Task: estimate the DFT (PBEsol) result for intermetallic Ti₂V₄Pd₃ in Fmm2, No. 42 ([010], [001] shear strain component = +4.5%).
Answer: DOS within ~0.2 eV of E_F 1.323 states/eV per atom, strain energy 7.691 meV atom⁻¹ and shear stress component 3.768 GPa

Task: estimate the DFT (r2SCAN) result for Ti3Cu4 in I4/mmm (-2.4% uniaxial strain along [001], other dimensions held).
Answer: DOS within ~0.2 eV of E_F 0.389 states/eV per atom, spin polarisation near the Fermi level -8.23 %, highest spin magnetic moment among all atomic sites 0.373 μ_B, strain energy 6.307 meV atom⁻¹ and stress along the uniaxial loading direction (positive for tension) -5.887 GPa
As measured, unstrained Ti3Cu4 (I4/mmm) has an ordered moment of 0.17 μB (single crystal, for Ti, 5 K, single-crystal neutron diffraction).

Q: What does AM05 give for Rh3ReAs4 in Pm (+2% biaxial strain in the (001) plane)?
A: The DOS within ~0.2 eV of E_F is 0.575 states/eV per atom.

Q: What does DFT (LDA) give for Mo3Al2 in P4/mbm?
A: The DOS within ~0.2 eV of E_F is 0.842 states/eV per atom.